DFT results

HSE gives RePt3 (I4/mmm, #139) a formation energy per atom of -0.08 eV atom⁻¹.
HSE predicts that Zr2NiGe (P21/m) has an average volume per atom of 17.8 Å3/atom.
GGA-PBEsol gives MgZn2PBr3 (Pm, #6) (in the unit cell of CdZn2PBr3) (remark: without LO-TO splitting) an ω_max(Γ) of 394 cm⁻¹.
In the lab, unstrained MoO3 (Pnma) shows a volume of 12.69 Å³/atom (diffraction). PET-OMat-S (machine-learned potential) predicts that MoO3 (P63, #173) ((10-10)-plane biaxial strain: -1.2%) has an average volume per atom of 12.3 Å3/atom.
HSE gives AgAl7 (P-1, #2) (remark: doubtful: it includes the strain energy of another functional's geometry) a formation energy per atom of 0.02 eV atom⁻¹.
GGA-PBEsol gives LiCuInAlTe4 (I-4, #82) (under uniaxial strain of +3% in the [110] direction, other dimensions fixed) (remark: doubtful) a static dielectric constant κ of 11.6.
HSE06+D3(BJ) gives AlBiSe (P21/m, #11) (uniaxially strained by -2.4% along [010]) a calculated lowest direct band-gap energy E_dir of 0.940 eV, a strain energy of 3.706 meV per atom and a stress along the uniaxial loading direction (positive for tension) of -1.761 GPa.
GGA-PBEsol predicts that ordered Sc2Si0.5Ge0.5S (I-4m2, #119) has an average volume per atom of 18.5 Å3/atom.